Simulation summary

crystal; space group; case; lab value; theory; remark; highest optical phonon frequency at Γ [1/cm]
tetragonal Ta₄Fe₅Ge; No. 123; -; -; MACE-MPA-0 (machine-learned potential); without LO-TO splitting; 209
K2PdF6; Fm-3m; -; -; PET-MAD-S 1.6 (machine-learned potential); without LO-TO splitting; 598
Be2SnGeBi4; I-4; -; -; MACE-MPA-0 (machine-learned potential); without LO-TO splitting; 416
trigonal HgCd₃Se₂Te₂; No. 156; -; -; PET-MAD-S 1.6+D3(BJ) (machine-learned potential); without LO-TO splitting; 191
CaTiH6; R-3; -; -; DFT (PBEsol); without LO-TO splitting; 1636
rhombohedral In₅GaAlAs₇; No. 160; -; -; PET-MAD-S 1.6 (machine-learned potential); without LO-TO splitting; 230
triclinic Cu₄Al₅; No. 2; -; -; DFT (PBEsol); without LO-TO splitting; 364
hexagonal LaAuSi; No. 186; -; -; SevenNet-l3i5 (machine-learned potential); "doubtful; without LO-TO splitting"; 263
C8H4N2Se2; P21/c; at 1.5 GPa; -; rVV10; without LO-TO splitting; 3135
tetragonal CuFeSb; No. 129; -; -; rVV10; without LO-TO splitting; 235
cubic zirconium dodecaboride; No. 225; (111) in-plane biaxial strain of +1.2%; unstrained ZrB12 (Fm-3m): highest zone-centre phonon = 1090 cm⁻¹ (single crystal, polarised Raman scattering); r2SCAN meta-GGA; without LO-TO splitting; 1072
cubic Pt₇In; No. 225; -; -; DFT (PBEsol); without LO-TO splitting; 205
monoclinic YCuTe₂; No. 12; -; -; HSE12s; without LO-TO splitting; 186
tetragonal V₂PtNi₃; No. 123; -; -; r2SCAN meta-GGA; without LO-TO splitting; 288
tetragonal TiPt₂Al; No. 123; (001) in-plane biaxial strain of -1%; -; r2SCAN meta-GGA; without LO-TO splitting; 351
tetragonal SrMoFeP₂; No. 119; -; -; HSE06 hybrid DFT; without LO-TO splitting; 367
tetragonal Sr₃In₂O₆; No. 139; -; -; MACE-MPA-0 (machine-learned potential); without LO-TO splitting; 576
monoclinic Ru₂MoAl₇Co; No. 8; -; -; DFT (PBEsol); without LO-TO splitting; 400
tetragonal CoPdCu₄Zn₆; No. 139; -; -; PET-OMat-S (machine-learned potential); without LO-TO splitting; 227
monoclinic C₈H₇NO₂; No. 4; under 0.5 GPa pressure; -; PET-MAD-S 1.6+D3(BJ) (machine-learned potential); without LO-TO splitting; 3389
hexagonal UNi₂Al₃; No. 191; -; -; DFT (PBEsol); "not the ground state; without LO-TO splitting"; 534
Al3Ga2N5; I-4m2; -; -; SevenNet-l3i5 (machine-learned potential); without LO-TO splitting; 788
tetragonal PdPt₄Ni₃; No. 139; -; -; PET-OMat-S (machine-learned potential); without LO-TO splitting; 237
tetragonal lead metatantalate; No. 123; -; -; MACE-MPA-0 (machine-learned potential); without LO-TO splitting; 857
tetragonal Y₅NiSe₄; No. 87; -; -; MACE-MPA-0 (machine-learned potential); without LO-TO splitting; 179
trigonal V₃MnAl₂C₂; No. 156; -; -; PET-OMat-S (machine-learned potential); without LO-TO splitting; 692
Hg4Zn2Se5Te; P3m1; -; -; Stillinger-Weber (force field); without LO-TO splitting; 313
orthorhombic C₂H₂N₂S₂; No. 61; under 3 GPa pressure; -; r2SCAN+D3(BJ); "doubtful: the cells may differ in a second way, such as a distortion that only some of them made, so their differences needn't come from the stated change; without LO-TO splitting"; 3213
tetragonal Ru₄PdGa₅; No. 123; -; -; HSE06 hybrid DFT; without LO-TO splitting; 244
hexagonal xenon; No. 194; under 4.5 GPa pressure; -; DFT-LDA; without LO-TO splitting; 106
dhcp aluminium; -; -; -; PET-MAD-S 1.6 (machine-learned potential); without LO-TO splitting; 339
hexagonal FeCo₄Pd; No. 191; -; -; DFT (PBEsol); without LO-TO splitting; 298